Computed values

Compound, Space group, Case, Functional, Remark, Result, experimental value
Fe₂CoNi, P4/mmm, -, PET-OMat-S (machine-learned potential), -, atomic volume 11.4 Å^3/atom, -
HfZrN₂, C2/m, -, DFT (PBE), -, N(E) within ~0.2 eV of EF 0.260 states/eV per atom, -
Ta₄WZr₂C₇, Cm, -, DFT (PBE), -, heat of formation -0.64 eV/atom, -
RhCo₆Ni, Pm, -, PET-OMat-S (machine-learned potential), -, compression modulus 153 GPa, -
AlF₃, Pm-3m, "(001) biaxial strain, ε = -2%", PET-MAD-S 1.6 (machine-learned potential), -, strain energy 10.57 meV per atom; mean in-plane stress σ∥ (positive = tensile) -7.641 GPa, -
In₂CoNiBi₂, R3m, -, PET-OMat-S (machine-learned potential), -, VRH shear modulus G 26.59 GPa; isotropic Young's modulus in the Voigt–Reuss–Hill (VRH) scheme 70.73 GPa; elastic stiffness c11 108.0 GPa; elastic stiffness c12 49.50 GPa; elastic stiffness c13 57.26 GPa; elastic stiffness c33 82.95 GPa, -
ScGaAl₂N₄, P-42m, +0.75% [001]/[100] shear strain, DFT-LDA, doubtful, orientationally averaged effective hole mass (harmonic average) 2.596 m0, -
HfZrO₄, Pmmn, under an applied pressure of 8 GPa, DFT (PBE), -, calculated bandgap 4.30 eV, -
LiIrAu, Imma, -2.4% uniaxial strain along [100], DFT (PBEsol), doubtful, strain energy 8.672 meV per atom, -
ZrSeTe, -, nanosheet, DFT (PBE), doubtful, workfunction 4.91 eV, -
GeSi₃O₈, C2, "(001) biaxial strain, ε = +4.5%", rigid-ion Morse (force field), -, atomic volume 16.8 Å^3/atom, -
PtNi6Al, P4/mmm, -, DFT (PBEsol), -, heat of formation -0.23 eV/atom, -
1T-MoTe₂, -, under an applied pressure of 1 GPa, rev-vdW-DF2, -, atomic volume 25.0 Å^3/atom, MoTe2 (P63/mmc) at ambient pressure: volume 24.96 Å³/atom (diffraction)
InSbTe₃, -, "nanosheet, +3% in-plane biaxial strain", DFT (PBEsol), doubtful, workfunction 5.14 eV, -
CdZnPbO₄, Pmma, -, DFT (r2SCAN), -, heat of formation -1.27 eV/atom, -
TaPtSi2, P4/mmm, -, PET-OMAD-S (machine-learned potential), -, heat of formation -0.51 eV/atom, -
NaNbO₂, P-3m1, -, revPBE, doubtful: it includes the strain energy of another functional's geometry, heat of formation -1.52 eV/atom, -
HfWO₅, I4mm, -, DFT (PBEsol), -, atomic volume 19.2 Å^3/atom, -
TiSnS₄, P3m1, -, DFT-LDA, -, calculated smallest valence-to-conduction band gap at the same k-point 0.497 eV, -
ScAl₃N₄, Pm-3m, -, DFT (PBE), -, minimum optical phonon frequency ω_min at the Γ point (imaginary modes negative) 249.5 cm-1; mean clamped-ion dielectric constant 6.607; orientationally averaged refractive index in the long-wavelength limit 2.571; double refraction (ne − no) 0.000, -
Mg₃Al₂N₄, C2/c, "biaxially strained by -2.25% in the (010) plane, cell otherwise fixed", DFT (PBEsol), without LO-TO splitting, maximum zone-center phonon frequency (no LO-TO splitting) 830 cm-1, -
MgTe, P6₃/mmc, -, GW (G₀W₀@PBE), -, calculated smallest valence-to-conduction band gap at the same k-point 1.619 eV, MgTe (F-43m): band gap 3.5 eV (quoted in the Experimental column of Table 1)
Sr₂HfSiO₆, Fm-3m, -, DFT (r2SCAN), -, atomic volume 11.6 Å^3/atom, -
TaSi₃C₄, P3m1, -, DFT (PBE), -, atomic volume 11.4 Å^3/atom, -
Na2NbPO6, R32, -, MACE-MPA-0+D3(BJ) (machine-learned potential), -, minimum optical phonon frequency ω_min at the Γ point (imaginary modes negative) -230.5 cm-1, -
SnSSe, -, "sheet, +2.25% uniaxial strain in its plane, at right angles to a shortest lattice vector, other dimensions held", PET-OMat-S (machine-learned potential), -, "strain energy 3.778 meV per atom; in-plane uniaxial stress (+ tensile, − compressive) 1.270 N/m", -
LiCdAuSn, F-43m, -, DFT (PBEsol), -, elastic stiffness c44 30.55 GPa; polycrystalline Poisson's ratio ν (Hill average) 0.429, -
InGaSb₂, P3m1, -1.5% [1-100] uniaxial strain, PET-OMAD-S (machine-learned potential), -, minimum optical phonon frequency ω_min at the Γ point (imaginary modes negative) 32.99 cm-1, -
ZnSiN2, P3m1, -, GW (G₀W₀@PBEsol), -, calculated bandgap 1.76 eV, -
Zr3CN2, P-3m1, -, SevenNet-l3i5 (machine-learned potential), -, atomic volume 12.6 Å^3/atom, -
W4Se5S3, Cm, -1.2% biaxial strain in the (100) plane, PBE+D3(BJ), -, a-axis length 25.86 angstrom; b-axis lattice constant 3.193 angstrom; c lattice constant 5.520 angstrom; volumetric mass density 9.125 g cm⁻³; average nearest-neighbor distance ⟨dNN⟩ 2.451 angstrom; distance from tungsten to the closest atom in its first coordination shell 2.394 angstrom, -
WMoGeSi₃, Amm2, -1.5% [010] uniaxial strain, CHGNet 0.3.0 (machine-learned potential), -, "strain energy 0.945 meV per atom; σ (uniaxial, tension positive) -1.383 GPa", -